Simulation summary

Crystal  Symmetry  System  Functional  Remark  Result  experiment
BaO6RuSb2Sr2  P3m1  -  PBEsol  -  volume 15.6 Å3/atom  -
GeW3  Pm-3n  neutral C_i center, 32-atom host supercell, W-rich regime  vdW-DF2  doubtful: it includes the strain energy of another functional's geometry  defect formation enthalpy ΔHf 4.60 eV  -
AgGa2Sc2(010) surface  C2/m  thickness t = 8.5 Å  r2SCAN  -  average nearest-neighbour interatomic distance 2.646 angstrom; slab thickness between the outermost nuclei 6.838 angstrom; shortest interatomic distance 2.462 angstrom  -
Al4NbRu5(110) surface  P4/mmm  thickness t = 6.4 Å  HSE06  -  DOS within ~0.2 eV of EF 0.559 states/eV per atom  -
Ca2RhPt3Si4  C222  Ge substituting for Si (site 3 of 3), 1 in 12  HSE06  -  DOS within ~0.4 eV of EF 0.283 states/eV per atom  -
CrRh(110) surface  P4/mmm  thickness t = 7.4 Å  r2SCAN  -  DOS within ~0.2 eV of EF 1.152 states/eV per atom; degree of spin polarisation around EF 55.82 %; highest spin moment of any atom 3.655 μ_B  -
Ba3MnO9Ti2  P-3m1  neutral v_Ba center (site 2 of 2), 30-atom host supercell  PBEsol  -  theoretical largest gap near EF 0.746 eV; theoretical gap between the highest occupied and lowest unoccupied levels 0.000 eV  -
V2W(10-10) surface  P-3m1  thickness t = 14.7 Å  r2SCAN  -  DOS within ~0.2 eV of EF 1.225 states/eV per atom  -
Sc4In2O  I4/mmm  (001) surface, 22.6 Å film  vdW-DF  -  theoretical electronic band gap 0.00 eV  -
CrFePd3Pt3  Amm2  -  MS-PBEl  -  DOS within ~0.4 eV of EF 0.939 states/eV per atom; degree of spin polarisation around EF 19.71 %; highest spin moment of any atom 3.500 μ_B  -
Pt5PdTe12  C2/m  -  r2SCAN-L  -  DOS within ~0.4 eV of EF 0.364 states/eV per atom  -
LiGeSe2  P-1  -  HSE06  -  theoretical largest gap near EF 2.087 eV; theoretical gap between the highest occupied and lowest unoccupied levels 2.087 eV  band gap = 2.08 eV (UV-visible-NIR diffuse reflectance)